Simulation summary

rhombohedral ordered Mg0.5Cd0.5O (R3m, #160)
functional: PBEsol+D3(BJ)
formation enthalpy: -1.84 eV per atom

rhombohedral Mg2NCl (magnesium nitride chloride) (R-3m, #166)
functional: HSE06+BSE
refractive index at 589 nm including excitonic effects: 2.260

tetragonal Sb2Al3P5 (I-4m2, #119), under an applied pressure of 3 GPa
functional: DFT-r2SCAN
calculated E_gap: 0.00 eV

tetragonal WIrCu (P4/nmm, #129), cell parameters taken from RuIrCu
functional: DFT-r2SCAN
average distance from each atom to its closest neighbor: 2.555 Å
mean W-site bond distance (CN = 12): 2.745 Å

tetragonal W2IrRh (I4/mmm, #139)
functional: DFT-r2SCAN
intrinsic resistivity at 300 K: 8.0 μΩ·cm

trigonal Pd9In2Sn (P-3m1, #164)
functional: DFT-HSE06
formation enthalpy: -0.64 eV per atom

HfPt4Se9Te (P3m1), +2.4% biaxial strain in the (0001) plane
functional: GFN1-xTB (tight binding)
remark: doubtful: it relaxed to a cell whose proportions differ from the given one's by over 8%
average volume per atom: 20.3 Å^3/atom

rhombohedral FrRhF6 (R-3, #148)
functional: DFT-PBEsol
density of states within about 0.2 eV of the Fermi energy: 0.955 states/eV per atom
spin polarisation near the Fermi level: -100 %
VRH shear modulus G: 4.60 GPa
polycrystalline Young's modulus (Hill): 11.78 GPa
C11: 16.58 GPa
C12: 4.10 GPa

Cd5Se4Te (I4/m)
functional: DFT (LDA)
calculated E_gap: 0.00 eV
measured: CdSe0.8Te0.2 (alloy, P63mc): band gap = 1.56 eV (film, optical absorption)

tetragonal ordered Sc0.25Ga0.25Al0.5N (P-42m, #111)
functional: PET-MAD-S 1.6 (machine-learned potential)
average volume per atom: 11.6 Å^3/atom

orthorhombic NaTlSeTe (I212121, #24), cell parameters taken from NaInSeTe
functional: DFT-r2SCAN
remark: without LO-TO splitting
ω_max(Γ): 207 cm^-1

orthorhombic Ti2NbGe6 (C222, #21)
functional: AM05
density of states within about 0.2 eV of the Fermi energy: 0.348 states/eV per atom

orthorhombic Hf2ZrN (Cmmm, #65), +1.2% [010] uniaxial strain
functional: rMS-RPBEl
density of states within about 0.2 eV of the Fermi energy: 0.436 states/eV per atom
⟨v_F⟩: 3.976 10⁵ m/s
energy relative to the unstrained structure: 1.582 meV per atom
tension-positive uniaxial stress: 2.431 GPa

C40 TiSi2 (P6222)
functional: DFT-HSE06
average volume per atom: 13.9 Å^3/atom
measured: TiSi2 (Fddd): volume = 14.14 Å³/atom (diffraction)

LiCuTe (F-43m)
functional: SG4
remark: doubtful
average high-frequency dielectric constant: 9.750
orientationally averaged refractive index in the long-wavelength limit: 3.123

cubic ordered Rb0.5K0.5Br (Fm-3m, #225), cell parameters taken from RbKCl2
functional: TPSS
calculated min. direct gap: 4.968 eV

rhombohedral CsCP (R3m, #160)
functional: DFT-HSE06
formation enthalpy: 0.51 eV per atom

tetragonal KMgBi (P4/nmm, #129), under an applied pressure of 2 GPa
functional: PET-MAD-S 1.6 (machine-learned potential)
average volume per atom: 30.9 Å^3/atom

cubic PdIn2F6 (Fm-3m, #225)
functional: DFT-PBEsol
remark: without LO-TO splitting
ω_max(Γ): 582 cm^-1

AsH (Ama2)
functional: HSE06+D3(BJ)
calculated min. direct gap: 0.846 eV

orthorhombic ordered Hf0.5Ti0.5Zn2 (Pmmm, #47)
functional: DFT-r2SCAN
formation enthalpy: -0.24 eV per atom

tetragonal FeCo3Ga4 (P4/mmm, #123)
functional: DFT-PBEsol
remark: without LO-TO splitting
ω_max(Γ): 280 cm^-1

tetragonal ordered PdGe0.4Si0.6 (P4/mmm, #123)
functional: DFT-HSE06
remark: doubtful: it includes the strain energy of another functional's geometry
formation enthalpy: -0.38 eV per atom

trigonal ordered ZnS0.5Te0.5 (P3m1, #156)
functional: DFT-r2SCAN
a: 4.074 Å
lattice parameter c: 19.98 Å
D_calc: 5.038 g/cm³
average distance from each atom to its closest neighbor: 2.428 Å

triclinic SbP3O4F4 (P1, #1)
functional: HSE06+D3(BJ)
formation enthalpy: -1.92 eV per atom

tetragonal La4CuZn (P4/mmm, #123)
functional: PET-OMAD-S (machine-learned potential)
remark: doubtful: it relaxed to a cell whose proportions differ from the given one's by over 8%
bulk modulus B_0: 34 GPa

tetragonal SrMo2Si2C (P4/mmm, #123)
functional: DFT-HSE06
remark: without LO-TO splitting
ω_max(Γ): 550 cm^-1

cubic TiIr7 (Fm-3m, #225), +2% biaxial strain parallel to (001)
functional: DFT-PBEsol
remark: without LO-TO splitting
ω_max(Γ): 207 cm^-1

Eu2O2Se (P-3m1), -3% uniaxial strain along [11-20], other dimensions held
functional: DFT-PBEsol
minimum optical phonon frequency ω_min at the Γ point (imaginary modes negative): 99.17 cm^-1

orthorhombic MgCdInBi (Pmmm, #47), under uniaxial strain of -2.4% in the [001] direction, other dimensions fixed
functional: MACE-MPA-0 (machine-learned potential)
remark: doubtful: it relaxed to a cell whose proportions differ from the given one's by over 8%
energy relative to the unstrained structure: 2.510 meV per atom
tension-positive uniaxial stress: -1.301 GPa

orthorhombic ordered Hf1.5Zr0.5N (Amm2, #38)
functional: DFT-PBEsol
density of states within about 0.2 eV of the Fermi energy: 0.423 states/eV per atom

trigonal Pb3Ge2Si (P3m1, #156), cell parameters taken from Sn3Ge2Si
functional: PBEsol+D3(BJ)
density of states within about 0.2 eV of the Fermi energy: 0.092 states/eV per atom